First-principles data

| crystal | symmetry | system | experiment | theory | volume [Å³ per atom] |
|---|---|---|---|---|---|
| orthorhombic Ga₄BNAs₄ | Imm2 | - | - | PBEsol | 18.4 |
| Ac2SiI2 | P-3m1 | -1% biaxial strain in the (0001) plane | - | rev-vdW-DF2 | 40.3 |
| NbCr6Ge6 | P6/mmm | - | - | PBEsol | 13.4 |
| triclinic PdNiPt₂S₈ | P1̄ | - | - | rVV10 | 18.2 |
| monoclinic HfZrS₃Se | Cm | - | - | r2SCAN+D3(BJ) | 23.2 |
| CsMgZn3As3 | Pmm2 | - | - | r2SCAN | 24.1 |
| rhombohedral BeK₄AsP | R3m | - | - | r2SCAN | 33.3 |
| Cu2Al | I4/mmm | - | - | r2SCAN | 12.3 |
| tetragonal Cu₄WTi₅ | P4/mmm | - | - | PBEsol | 14.4 |
| tetragonal Nb₄P₅ | I4/m | (001) in-plane biaxial strain of +1% | - | r2SCAN | 17.4 |
| C7H8O2Te | P-1 | at 2 GPa | - | r2SCAN+D3(BJ) | 9.4 |
| anti-CdI2-type Ta₂C | - | - | volume 13.77 Å³/atom (293 K, diffraction) | r2SCAN | 13.8 |
| trigonal Cd₃MgSTe₃ | P3m1 | - | - | r2SCAN | 32.0 |
| BaCu2Ga2 | P4/nmm | - | - | r2SCAN | 21.2 |
| monoclinic In₂Cu₂Te₃S | C2 | under uniaxial strain of +1.6% in the [001] direction | - | r2SCAN | 27.9 |
| W3NbS2Se4Te2 | P3m1 | - | - | r2SCAN+D3(BJ) | 21.3 |